Computed values

Task: estimate the RPBE result for chalcopyrite CuTlSe$_{2}$.
Answer: volume per atom 27.9 A^3/atom
As measured, it has a volume of 24.81 Å³/atom (diffraction).

Q: What does vdW-DF3-opt2 give for rocksalt strontium monosulfide?
A: The a-axis lattice constant is 5.993 angstrom.
When it is measured, a = 6.02 Å (298 K).

Q: What does B3LYP give for thiospinel zinc thiochromite (remark: the highest of several)?
A: The zone-center LO phonon frequency is 386 cm⁻¹.

Task: estimate the PBE0 result for Co2FeGa (Fm-3m).
Answer: a-axis lattice constant 5.735 angstrom
Experiment gives it a = 5.737 Å.

Task: estimate the revPBE result for cubanite (CuFe2S3) (Pnma).
Answer: volume per atom 18.8 A^3/atom
In experiments on it, the volume is 18.65 Å³/atom (diffraction).

Task: estimate the r2SCAN result for elemental barium-I.
Answer: B$_{0}$ 8 GPa
Experiment gives it a bulk modulus of 9.3 GPa (quoted experiment).

Q: What does HSE06+D3 give for Al$_{2}$Li$_{3}$ (R$\bar{3}$m)?
A: The a-axis lattice constant is 4.325 angstrom and the cell length c is 13.669 angstrom.
Measurements on Al2Li3 (R-3m) find a = 4.482, c = 14.18 Å (powder X-ray diffraction).

Q: What does revPBE+D3 give for layered LiCoO2 (R-3m)?
A: The elastic stiffness c33 is 232 GPa, the elastic stiffness c44 is 71.4 GPa and the elastic stiffness c66 is 130 GPa.

Task: estimate the BLYP result for CdI2-type titanium(II) chloride (remark: it relaxed far from the starting structure; in its own antiferromagnetic order).
Answer: net magnetization 0.00 Bohr magnetons per atom

Q: What does HSE06+D3 give for CrAs (Pnma) (remark: in its own antiferromagnetic order)?
A: The net magnetization is 0.00 Bohr magnetons per atom.
Experiment gives CrAs (zincblende, F-43m) a saturation moment per atom of 1.5 μB (film, 300 K, epitaxial on GaAs(001), field in plane, SQUID magnetometry).

Task: estimate the LAK result for Zn3P2S8 (P-4n2).
Answer: E$_{f}$ -0.64 eV/atom

Task: estimate the r2SCAN0 result for NaCl-type ytterbium(II) telluride (remark: without LO-TO splitting).
Answer: highest phonon wavenumber at q = 0 (without LO–TO splitting) 106 cm⁻¹
Measurements on it find a zone-centre TO phonon of 98 cm⁻¹ (IR).

Task: estimate the BLYP result for A15 GaCr$_{3}$.
Answer: net magnetization 0.00 Bohr magnetons per atom

Task: estimate the r2SCAN0 result for PdTe2 (P-3m1).
Answer: E$_{f}$ -0.36 eV/atom
Experiment gives PdTe2 (P-3m1) a formation enthalpy of -75.75 kJ/mol, or -0.2617 eV/atom (298.15 K, solution calorimetry).

Task: estimate the r2SCAN+U result for BaMnO3 (P63mc) (remark: without LO-TO splitting).
Answer: highest phonon wavenumber at q = 0 (without LO–TO splitting) 667 cm⁻¹
In experiments on BaMnO3 (P63mc), the highest zone-centre phonon is 660 cm⁻¹ (single crystal, 295 K, Raman).

Task: estimate the revPBE result for bismuth orthosilicate (I$\bar{4}$3d).
Answer: volume per atom 15.6 A^3/atom
As measured, it has a volume of 14.32 Å³/atom (diffraction).

Q: What does HSE06+D3 give for braunite (Mn$_{7}$SiO$_{12}$) (remark: D3 may have made this false; near a switch in D3)?
A: The B$_{0}$ is 198 GPa.

Q: What does PBE give for Cu$_{2}$CsI$_{3}$ (Cmcm)?
A: The volume per atom is 37.5 A^3/atom.
As measured, it has a volume of 35.30 Å³/atom (diffraction).

Task: estimate the B3LYP result for Cr$_{5}$Ge$_{3}$ (I4/mcm) (remark: in its own antiferromagnetic order).
Answer: net magnetization 0.00 Bohr magnetons per atom

Task: estimate the r2SCAN+rVV10 result for Pd3Pb (Pm-3m).
Answer: cohesive energy 4.44 eV/atom

Task: estimate the optB86b-vdW result for Au$_{2}$Zr (I4/mmm).
Answer: E$_{f}$ -0.63 eV/atom

Task: estimate the RPBE result for lithium metagermanate (Cmc2$_{1}$).
Answer: E$_{f}$ -1.85 eV/atom

Q: What does optB86b-vdW give for rock-salt TiN (Fm-3m)?
A: The longitudinal sound speed is 10.1 km s⁻¹, the transverse sound velocity is 6.00 km s⁻¹ and the T$_{D}$ is 933 K.
Experimentally, it has a longitudinal speed of sound of 9.4 km/s (Brillouin scattering), a transverse speed of sound of 5.72 km/s (Brillouin scattering) and a Debye temperature of 636 K (B1, calorimetric, computed per mole of metal atoms, not per mole of all atoms, low-temperature specific heat).

Q: What does rev-vdW-DF2 give for sodium triborate (P2$_{1}$/c)?
A: The calculated VBM–CBM gap is 5.15 eV.

Q: What does PBEsol with its own U and V give for MnNa$_{2}$Ge$_{2}$Se$_{6}$ (I4/mcm) (on the r2SCAN+rVV10 structure)?
A: The site-resolved spin magnetic moment of Mn is 4.43 μB.

Q: What does HSE06 give for double perovskite strontium yttrium niobate?
A: The calculated smallest direct band-gap energy E$_{g}$,dir is 4.97 eV.
Measurements on it find a band gap of 3.9 eV (powder, diffuse reflectance).

Task: estimate the an optimally tuned hybrid with spin-orbit coupling result for Hg$_{3}$Tl$_{2}$Te$_{4}$ (C2/c) (on the r2SCAN+rVV10 structure).
Answer: calculated VBM–CBM gap 1.13 eV
Experimentally, it has an optical gap of 0.9 eV (at an unstated temperature).

Task: estimate the RPBE result for CoTiO3 (R-3) (remark: in its own antiferromagnetic order).
Answer: net magnetization 0.00 Bohr magnetons per atom

Task: estimate the RPBE result for gallium monophosphide.
Answer: top Γ-point phonon frequency ν$_{max}$ with the long-range dipole-dipole (LO-TO) correction 373 cm⁻¹ and zone-center LO phonon frequency 373 cm⁻¹
Experiment gives GaP (F-43m) a zone-centre LO phonon of 402 cm⁻¹ (zincblende, single crystal, 20 K, Raman scattering).

Task: estimate the PBEsol result for K$_{2}$CaC$_{2}$O$_{6}$ (R$\bar{3}$m).
Answer: a-axis lattice constant 5.364 angstrom and cell length c 18.022 angstrom
In experiments on it, a = 5.382, c = 18.156 Å (bütschliite).

Q: What does vdW-DF2 give for L12 AuCu$_{3}$ (Pm$\bar{3}$m)?
A: The B$_{0}$ is 97 GPa.
As measured, AuCu3 (Pm-3m) has a bulk modulus of 152 GPa.

Task: estimate the optB88-vdW result for NaBH4 (P42/nmc).
Answer: modulus of elasticity in shear (isotropic) 11.7 GPa, Young's modulus of a randomly oriented polycrystal 29.9 GPa and ν (polycrystalline) 0.275